Calculations on S in P3<sub>2</sub>21 (under biaxial strain of +4.5% in the (11-20) plane) with HSE06+D3 yield an a-axis lattice constant of 8.254 Å, a unit-cell parameter c of 4.521 Å, a D<sub>calc</sub> of 1.863 g/cc, an average nearest-neighbor distance of 2.063 Å, a shortest S–neighbor distance in the first coordination shell of 2.061 Å and a distance from sulfur to the furthest atom in its first coordination sphere of 2.066 Å. Experimentally, unstrained S (S8 molecular solid, Fddd) has a density of 2.07 g/cm³ (298 K).
Calculations on HfGe (hafnium germanide) in P6<sub>3</sub>/mmc with TM yield a computed bandgap of 0.00 eV. In the lab, HfGe (Pnma) shows a band gap of 0 eV (metallic, no gap).